Calculated properties

When orthorhombic AlInN2 (Pmn21) (under 6 GPa pressure) is calculated with PBE, the frequency of the lowest Γ-point optical mode (negative values denote imaginary frequencies) is 98.25 1/cm.

When hexagonal MoS8W3 (P-6m2) is calculated with LDA, the calculated direct gap E_g,dir is 1.354 eV. As measured, Mo0.25W0.75S2 (alloy, P63/mmc) has an optical gap of 1.9 eV (1 layer, reflectance contrast at room temperature).

We ran PBE on trigonal Te (P3221) and found that its lattice parameter a is 4.492 angstrom, its c is 5.952 angstrom and its volumetric mass density is 6.111 g cm⁻³. Measurements on Te (P3221) find a = 4.45, c = 5.93 Å (α) and a density of 6.24 g/cm³ (hexagonal-rhombohedral, 293 K).

When monoclinic MgO8W2Zn (P2) (uniaxially strained by -0.5% along [001]) is calculated with PBEsol, the largest Mg–ligand distance in the first coordination shell is 2.142 angstrom and the mean transverse normal strain is 0.162 %.

When AuFeOS (Cmme) is calculated with HSE06, the magnetic moment per atom is 0.00 μ_B/atom.

We ran PBE on CHf2In MAX phase (P63/mmc) ((0001) biaxial strain, ε = +1.5%) and found that its atomic volume is 18.2 Å3/atom.

When tetragonal IrLaNaO4 (I4mm) is calculated with PBE, the density of states within about 0.2 eV of the Fermi energy is 0.520 states/eV per atom.

When rhombohedral MgO2Zn (R3m) ((0001) biaxial strain, ε = +0.5%) is calculated with PBE, the strain energy per atom is 0.397 meV per atom and the average in-plane stress (tensile positive) is 1.220 GPa.

We ran PET-OMat-S+D3(BJ) (machine-learned potential) on Ga2PAs (P3m1) and found that its Voigt–Reuss–Hill shear modulus is 43.06 GPa, its VRH Young's modulus is 107.9 GPa, its elastic modulus C11 is 137.0 GPa, its elastic modulus C12 is 51.69 GPa, its elastic modulus C13 is 29.10 GPa and its elastic modulus C33 is 160.3 GPa.

We ran PBEsol on rhombohedral AlGa2InO6 (R3) and found that its formation energy from the elements is -2.12 eV per atom.

When hexagonal Br3La ((0001) biaxial strain, ε = -1.2%) is calculated with vdW-DF2, the strain energy per atom is 0.854 meV per atom and the average in-plane stress (tensile positive) is -0.343 GPa.

We ran PBE+D3(BJ) on SnSSe (P2/m) (+3% uniaxial strain along [001], other dimensions held) (remark: doubtful: the pseudopotential, basis or grid may have caused an error) and found that its frequency of the lowest Γ-point optical mode (negative values denote imaginary frequencies) is 61.52 1/cm.

We ran PET-OMat-S (machine-learned potential) on cubic As4Hf3 (I-43d) and found that its isotropic aggregate V_P is 4.271 km s⁻¹, its polycrystalline transverse sound velocity is 2.215 km s⁻¹ and its elastic Debye temperature θ_D is 275.1 K.

We ran PBE on cubic CoF3 (Pm-3m) and found that its atomic volume is 14.0 Å3/atom. Experimentally, CoF3 (R-3c) has a volume of 12.09 Å³/atom (diffraction).

When a 2D sheet of GaInS2 (biaxial strain ε_∥ = -3%) is calculated with HSE06@PBE (remark: doubtful), the valence band maximum below the vacuum level is 7.07 eV.

When monoclinic CNb2O2Ta (Cm) is calculated with r²SCAN, the density of states within about 0.2 eV of the Fermi energy is 0.475 states/eV per atom.

We ran WC on scheelite-type NaO4Re ((001) biaxial strain, ε = +1.2%) and found that its hole conductivity effective mass (directional harmonic mean) is 3.056 m_0, its strain energy per atom is 0.488 meV per atom and its average in-plane stress (tensile positive) is 0.586 GPa.

When GeSi3O8 (C2) (+2% biaxial strain in the (001) plane) is calculated with PBEsol, the average electron effective mass is 0.61 m_0.

When L10 IrV (P4/mmm) ((001) biaxial strain, ε = +1.5%) is calculated with PBEsol (remark: without LO-TO splitting), the highest phonon wavenumber at q = 0 (without LO–TO splitting) is 237 1/cm.

When rhombohedral SnZn5 (R32) (under 10 GPa pressure) is calculated with PBE, the lattice parameter a is 4.564 angstrom, the c is 16.00 angstrom, the volumetric mass density is 7.693 g cm⁻³, the average distance from each atom to its closest neighbor is 2.600 angstrom, the shortest center-to-vertex distance in the Sn coordination polyhedron is 2.692 angstrom and the largest Sn–ligand distance in the first coordination shell is 2.692 angstrom.

When NbMoN2 (Imm2) (-1.5% biaxial strain in the (001) plane) is calculated with r²SCAN, the largest Mo–ligand distance in the first coordination shell is 2.208 angstrom and the ε_zz (z normal to the (001) plane) is 0.940 %.

When In4GaPAs4 (I4mm) is calculated with PBE, the lattice parameter a is 3.992 angstrom, the c is 28.28 angstrom, the volumetric mass density is 6.335 g cm⁻³ and the average distance from each atom to its closest neighbor is 2.744 angstrom.

When hexagonal CdFHgSb (P-6m2) (with the lattice vectors of CdHgAsF) is calculated with revTPSS, the calculated energy gap is 0.00 eV.

We ran PBE on orthorhombic GeMnP3 (Pnma) and found that its lattice parameter a is 5.851 angstrom, its lattice constant b is 9.559 angstrom and its c is 5.877 angstrom.

We ran PBE+D3 on monoclinic Al8In2P5Sb5 (Cm) (uniaxially strained by +4.5% along [010]) and found that its average electron effective mass is 0.44 m_0.

When rhombohedral AlAs4Ga4N (R3m) is calculated with PBEsol, the calculated energy gap is 0.00 eV.

When cubic AsB is calculated with GFN1-xTB (tight binding), the Voigt–Reuss–Hill shear modulus is 129.0 GPa, the VRH Young's modulus is 304.2 GPa, the elastic modulus C11 is 289.8 GPa, the elastic modulus C12 is 91.97 GPa and the elastic modulus C44 is 154.1 GPa. Experiment gives AsB (F-43m) a shear modulus of 128 GPa (zinc blende, single crystal, from measured elastic constants), a Young's modulus of 388 GPa (cubic, single crystal), a C11 of 285 GPa (cubic, single crystal, 298 K), a C12 of 79.5 GPa (zinc blende, single crystal, from C11 and literature bulk modulus) and a C44 of 173 GPa (single crystal, 295 K, picosecond interferometry).

We ran PET-OMat-S (machine-learned potential) on tetragonal Cd5S2Se2Te (I-4m2) (uniaxially strained by -3% along [001]) (remark: without LO-TO splitting) and found that its highest phonon wavenumber at q = 0 (without LO–TO splitting) is 247 1/cm.

When monoclinic GeIr2Si (P21) ((001) biaxial strain, ε = +1.5%) is calculated with PBE+rVV10L (remark: doubtful), the density of states within about 0.2 eV of the Fermi energy is 0.126 states/eV per atom.

When rhombohedral Bi2SbScTe6 (R3m) ((0001) biaxial strain, ε = +1.2%) is calculated with PBE+D3(BJ), the atomic volume is 32.3 Å3/atom.

We ran PBE on monoclinic HfSi2Zr (P21/c) and found that its density of states within about 0.4 eV of the Fermi energy is 0.291 states/eV per atom.

We ran PBE on orthorhombic B4Co3Ni5 (Amm2) and found that its density of states within about 0.4 eV of the Fermi energy is 0.891 states/eV per atom, its spin polarisation of the electronic states near the Fermi level is -29.23 % and its maximum site-projected spin moment is 0.741 μ_B.